Simulation summary

At the HSEsol level, Cs3MoO3F3 (R3, #146) shows a calculated band gap of 5.62 eV.

At the MACE-MPA-0 (machine-learned potential) level, the tantalum titanium oxide TaTi2O6 (P-31c, #163) shows a volume of 11.0 Å³ per atom.

At the GLLB-SC level, ordered Si0.5Sn0.5 (I-4, #82) ((001) in-plane biaxial strain of +1.6%) (remark: doubtful) shows a mean electron mass of 0.28 electron masses.

At the PET-MAD-S 1.6 (machine-learned potential) level, beta-cesium lead bromide ((001) in-plane biaxial strain of +1.2%) shows a volume of 41.4 Å³ per atom. As measured, unstrained CsPbBr3 (Pnma) has a volume of 39.83 Å³/atom (diffraction).